First-principles data

* LiPt₃ [Pm3̄m, #221]: DFT-PBEsol near-Fermi-level density of states (DOS, window half-width ≈ 0.2 eV) 0.580 states/eV per atom, ⟨vF⟩ 5.144 10⁵ m/s, polycrystalline shear modulus in the Voigt-Reuss-Hill approximation 98.54 GPa, modulus of elasticity (Hill average) 256.3 GPa, C11 304.0 GPa, C12 168.8 GPa
* TiZn₂ [I4/mmm, #139]: DFT-r2SCAN computed band-gap energy 0.00 eV
* MgSO4 [Cmcm], -2.25% uniaxial strain along [010]: DFT-r2SCAN electron effective mass 0.49 m_0
* Li₂BiNbO₆ [Amm2, #38], uniaxial strain ε = +3% along [010]: DFT-PBE cell volume per atom 15.6 Å³/atom
* TaCrN₂ [Imm2, #44]: DFT-r2SCAN near-Fermi-level density of states (DOS, window half-width ≈ 0.2 eV) 0.345 states/eV per atom, ⟨vF⟩ 2.422 10⁵ m/s, spin polarization around the Fermi energy 87.51 %, largest local magnetic moment (spin contribution) 1.443 μ_B
* TlBGaAl₂As₅ [R3m, #160]: DFT-PBE (remark: doubtful: it includes the strain energy of another functional's geometry) formation energy per atom -0.04 eV atom⁻¹
* ordered Hf₀.₄Zr₀.₆C [R3̄m, #166]: DFT-PBE formation energy per atom -0.96 eV atom⁻¹
* PbSrZr₂O₆ [Amm2, #38]: WC hole conductivity effective mass (directional harmonic mean) 1.459 m_0
* rock-salt CsBr [Fm3̄m, #225]: DFT-HSE06 computed lowest direct band-gap energy E_dir 5.403 eV; vs measured: CsBr (CsCl type, Pm-3m): band gap 7.3 eV (mostly low-temperature values)
* WS₂, freestanding sheet: rev-vdW-DF2 in-plane ⟨Y2D⟩ 146.7 N/m
* Fe₆CoNi [Amm2, #38], (001)-plane biaxial strain: +1%: revPBE net spin moment 2.18 μ_B/atom
* WMoRu₂Co₄ [Amm2, #38], (001)-plane biaxial strain: +1%: PET-OMat-S (machine-learned potential) cell volume per atom 12.6 Å³/atom
* open-framework Si (Si24) [Cmcm]: SCC-DFTB (tight binding) polycrystalline shear modulus in the Voigt-Reuss-Hill approximation 49.57 GPa, modulus of elasticity (Hill average) 124.5 GPa, Poisson's ratio (Hill) 0.256, empirically estimated Vickers hardness 7.485 GPa, aggregate compressional wave velocity VP 8.444 km/s; vs measured: Si (Fd-3m): shear modulus 64 GPa (300 K), Young's modulus 160 GPa (298 K); Si (cubic, Fd-3m): Poisson's ratio 0.28, Knoop hardness 1150 kgf/mm² (298 K), longitudinal speed of sound 9 km/s
* CaAu2Si2 [I4/mmm]: RPBE near-Fermi-level density of states (DOS, window half-width ≈ 0.2 eV) 0.287 states/eV per atom
* AuSbP₂O₇ [C2, #5]: MACE-MPA-0 (machine-learned potential) lowest zone-center optical phonon frequency (negative if imaginary) -30.38 cm^-1
* Cd₂Zn₃S₄Se [R3m, #160], P = 1.5 GPa: DFT-PBEsol hole conductivity effective mass (directional harmonic mean) 0.305 m_0
* SnSi₂C₃ [P3m1, #156]: PW91 formation energy per atom 0.27 eV atom⁻¹
* La2AlTaO7 [Cmmm]: SevenNet-0+D3(BJ) (machine-learned potential) lowest zone-center optical phonon frequency (negative if imaginary) -306.3 cm^-1
* CdCuSSe [P3m1, #156], P = 4 GPa: DFT-PBEsol cell volume per atom 20.5 Å³/atom
* Cd₃Hg₂S₄Se [R3m, #160]: PET-OMat-S (machine-learned potential) bulk modulus B 49 GPa
* TiF₂Cl₂ [Cmmm, #65], (010)-plane biaxial strain: -1%: r²SCAN+D3(BJ) energy relative to the unstrained structure 2.984 meV/atom, mean in-plane normal stress in the tension-positive convention -1.860 GPa
* FeCo2Pt [Pmmm]: DFT-PBEsol net spin moment 1.59 μ_B/atom
* Pb₈SSe₄Te₃ [P3m1, #156]: DFT (LDA) (remark: doubtful: it includes the strain energy of another functional's geometry) formation energy per atom -0.32 eV atom⁻¹
* Pt₂Pd₂GeSi₃ [Pm, #6]: DFT-r2SCAN near-Fermi-level density of states (DOS, window half-width ≈ 0.2 eV) 0.229 states/eV per atom
* Zr₃Fe₄Sb₂ [P6̄2m, #189]: MACE-MPA-0 (machine-learned potential) lowest zone-center optical phonon frequency (negative if imaginary) 78.02 cm^-1
* cubic BaTiO₃ [Pm3̄m, #221], biaxially strained by +2% in the (001) plane, cell otherwise fixed: WC computed lowest direct band-gap energy E_dir 1.801 eV; vs measured: unstrained BaTiO3 (Pm-3m): band gap 3.41 eV (thermal gap from high-temperature equilibrium conductivity (above 600 C), conductivity minimum vs PO2)
* CuO, freestanding sheet, same cell size and shape as SnO: DFT-PBEsol vacuum work function 4.84 eV
* MgCuO₂ [Pmn2₁, #31]: DFT-PBEsol cell volume per atom 11.5 Å³/atom
* TiFe₃Co₂ [Cmmm, #65], (010)-plane biaxial strain: -2%: DFT-PBE (remark: doubtful) cell volume per atom 11.7 Å³/atom
* ordered AlP₀.₇₅As₀.₂₅ [Amm2, #38]: optB88-vdW cell volume per atom 21.9 Å³/atom
* AgHgAsS3 [Cc], +0.8% biaxial strain in the (010) plane: DFT-PBE computed band-gap energy 1.19 eV; vs measured: unstrained AgHgAsS3 (Cc): band gap 1.9 eV (powder)
* A-type Lu2O3 [P-3m1]: HSE06@PBE computed band-gap energy 5.81 eV; vs measured: Lu2O3 (cubic, Ia-3): band gap 5.8 eV